Simulation summary

Task: estimate the HSE06@PBE result for KCl (potassium chloride) (pressurized to 4 GPa).
Answer: calculated energy band gap 7.03 eV
When KCl (NaCl type, Fm-3m) at ambient pressure is measured, the band gap is 8.5 eV.

Q: What does r2SCAN+D3(BJ) give for β-gallium(II) sulfide?
A: The calculated energy band gap is 1.90 eV.
Experiment gives GaS (P63/mmc) a band gap of 2.5 eV.

Task: estimate the r2SCAN+rVV10 result for MgCaTe₂Se₈ (I4̄).
Answer: calculated energy band gap 0.00 eV

Task: estimate the PBE0 result for AlIn₃Sc₂N₆ (Fmmm) (Fmmm ordering, 67% unlike pairs).
Answer: calculated energy band gap 2.63 eV

Task: estimate the HSEsol result for cubic SrF2 (Fm-3m) (+1% biaxial strain in the (110) plane).
Answer: calculated energy band gap 8.91 eV

Task: estimate the PBEsol+D3(BJ) result for PbAlAu₂Li₄ (R3m).
Answer: calculated energy band gap 0.00 eV

Task: estimate the DFT-HSE06 result for AlGaSc₂O₆ (R3) (applied [0001]–[11̄00] shear of +2.25%).
Answer: calculated energy band gap 6.33 eV

Q: What does DFT-PBEsol give for SnHfPb₂O₆ (P4/m) (-0.75% biaxial strain parallel to (001))?
A: The calculated energy band gap is 2.22 eV.

Task: estimate the HSE06@PBE result for CaZnF2I2 (R-3m).
Answer: calculated energy band gap 4.39 eV

Q: What does RPBE give for CuAgN (P6₃/mmc) (P63/mmc symmetry prior to optimization)?
A: The calculated energy band gap is 0.00 eV.

Q: What does DFT-HSE06 give for Cu2SnO4 (Fd-3m)?
A: The calculated energy band gap is 0.00 eV.

Q: What does DFT-r2SCAN give for Cu₅Mo (Cm)?
A: The calculated energy band gap is 0.00 eV.

Q: What does DFT (LDA) give for HS (Fm-3m)?
A: The calculated energy band gap is 0.00 eV.

Task: estimate the PBE0 result for cubic perovskite barium zirconate (+1.5% (001) biaxial strain, out-of-plane dimension fixed).
Answer: calculated energy band gap 5.29 eV
In the lab, unstrained BaZrO3 (cubic perovskite, Pm-3m) shows a band gap of 4.76 eV (UV-visible transmittance).

Q: What does DFT (LDA) give for ZrSnCa₂O₆ (Fm3̄m) (using the Pb₂SnZrO₆ cell parameters)?
A: The calculated energy band gap is 3.35 eV.

Q: What does PBE+D3(BJ) give for ReSTe (P-6m2) (at 8 GPa)?
A: The calculated energy band gap is 0.00 eV.